Calculated properties

GW (G0W0@PBE) run on ZnTe (R3m) (remark: doubtful: differences from other cells or methods may come from unequal k-meshes, smearings or other settings) finished: calculated bandgap = 2.16 eV; vs experiment: ZnTe (zincblende, F-43m): band gap = 2.28 eV (300 K)
DFT-PBE run on rutile-type SiO2, at 2.5 GPa finished: calculated bandgap = 5.28 eV; vs experiment: SiO2 (P42/mnm) at ambient pressure: optical gap = 8.75 eV (single crystal, 290 K, optical absorption threshold)
HSE06@PBE run on B2AsSb (P-4m2), +3.6% biaxial strain in the (001) plane, other dimensions held finished: calculated bandgap = 1.08 eV
GW (G0W0@PBE) run on KF (Fm-3m) finished: calculated bandgap = 9.87 eV; vs experiment: band gap = 10.8 eV
PBE0@PBE run on ZnCd2Se3 (I-4m2) finished: calculated bandgap = 2.33 eV; vs experiment: ZnCd2Se3 (alloy, P63mc): band gap = 1.99 eV (295 K, photoluminescence)
MS2 run on NaNCO (R3m) finished: calculated bandgap = 4.82 eV
HSE06@PBE run on cubic diamond (C) finished: calculated bandgap = 5.28 eV; vs experiment: band gap = 5.4 eV (diamond, 300 K)
DFT-PBEsol run on half-Heusler InLiSi (remark: doubtful: the gap is so narrow that the bands may be crossed or inverted) finished: calculated bandgap = 0.09 eV